Computed values

We ran PET-OMAD-S (machine-learned potential) on Hf2TiMoN4 [P4mm] (remark: without LO-TO splitting) and found that its top zone-centre optical mode is 629 cm^-1.
When MoP [P-6m2] (at 2.5 GPa) is calculated with PBEsol (remark: without LO-TO splitting), the top zone-centre optical mode is 419 cm^-1. Measurements on MoP (P-6m2) at ambient pressure find a highest zone-centre phonon of 409 cm⁻¹ (single crystal, Raman at room temperature).
We ran MACE-MPA-0 (machine-learned potential) on Pt2GeSi [P21/m] (remark: without LO-TO splitting) and found that its top zone-centre optical mode is 352 cm^-1.
When Mg2CdZnSe4 [Pm] (ε_[100] = +1%, uniaxial) is calculated with PET-MAD-S 1.6 (machine-learned potential) (remark: without LO-TO splitting), the top zone-centre optical mode is 295 cm^-1.
When Cs2NaFeF6 [Fm-3m] is calculated with SevenNet-l3i5 (machine-learned potential) (remark: without LO-TO splitting), the top zone-centre optical mode is 452 cm^-1.
When antimony arsenide [R3m] (+1.5% [11-20]/[0001] shear strain) is calculated with SevenNet-l3i5 (machine-learned potential) (remark: without LO-TO splitting), the top zone-centre optical mode is 191 cm^-1.
When RuPtO4 [Cmmm] is calculated with SevenNet-l3i5 (machine-learned potential) (remark: without LO-TO splitting), the top zone-centre optical mode is 728 cm^-1.
When InTe [P-6m2] is calculated with PBE+D3(BJ) (remark: without LO-TO splitting), the top zone-centre optical mode is 202 cm^-1.
When LiAgB2C2 [P-3m1] is calculated with SevenNet-l3i5 (machine-learned potential) (remark: doubtful: it relaxed to a cell whose proportions differ from the given one's by over 8%; without LO-TO splitting), the top zone-centre optical mode is 1140 cm^-1.
We ran PET-MAD-S 1.6 (machine-learned potential) on ScAl3B2N6 [Cm] (remark: without LO-TO splitting) and found that its top zone-centre optical mode is 1287 cm^-1.
When Ce3Ga [Pm-3m] (at a pressure of 2 GPa) is calculated with LDA (remark: without LO-TO splitting), the top zone-centre optical mode is 154 cm^-1.
When WRu [P4/mmm] is calculated with LDA (remark: without LO-TO splitting), the top zone-centre optical mode is 216 cm^-1.
We ran PET-OMat-S (machine-learned potential) on CuPbAlAs2 [Pmmm] (remark: without LO-TO splitting) and found that its top zone-centre optical mode is 252 cm^-1.
We ran PBEsol on rock-salt MgS [Fm-3m] (+2% biaxial strain in the (001) plane, other dimensions held) (remark: without LO-TO splitting) and found that its top zone-centre optical mode is 248 cm^-1. Experiment gives unstrained MgS (Fm-3m) a highest zone-centre phonon of 240 cm⁻¹ (infrared spectroscopy).
We ran PBE on NaAgO [F-43m] (+2% biaxial strain in the (001) plane) (remark: without LO-TO splitting) and found that its top zone-centre optical mode is 223 cm^-1.
We ran vdW-DF2 on lithium indate [P4/mmm] (at a pressure of 5 GPa) (remark: without LO-TO splitting) and found that its top zone-centre optical mode is 640 cm^-1.
When TaNb3Se8 [P2/m] is calculated with SevenNet-0 (machine-learned potential) (remark: without LO-TO splitting), the top zone-centre optical mode is 253 cm^-1.
When GeSi7 [Pmm2] is calculated with AM05 (remark: without LO-TO splitting), the top zone-centre optical mode is 501 cm^-1.
We ran r2SCAN on ScAlN2 [P4/mmm] (remark: without LO-TO splitting) and found that its top zone-centre optical mode is 654 cm^-1.
We ran MACE-MPA-0 (machine-learned potential) on NiMoP2 [P63/mmc] (ε_[0001] = -1.2%, uniaxial) (remark: without LO-TO splitting) and found that its top zone-centre optical mode is 309 cm^-1.
When L10 iron palladium (at a pressure of 7.5 GPa) is calculated with MEAM (force field) (remark: without LO-TO splitting), the top zone-centre optical mode is 186 cm^-1.
We ran PET-MAD-S 1.6 (machine-learned potential) on CaZrAg2Pb2 [P-62m] (remark: without LO-TO splitting) and found that its top zone-centre optical mode is 220 cm^-1.
When strontium pyrotantalate [Fd-3m] is calculated with MACE-MPA-0+D3(BJ) (machine-learned potential) (remark: without LO-TO splitting), the top zone-centre optical mode is 805 cm^-1.
When wurtzite AlN [P63mc] (+0.5% uniaxial strain along [1-100]) is calculated with PBEsol (remark: without LO-TO splitting), the top zone-centre optical mode is 714 cm^-1. Measurements on AlN (F-43m) find a highest zone-centre phonon of 646 cm⁻¹ (film, infrared spectroscopic ellipsometry).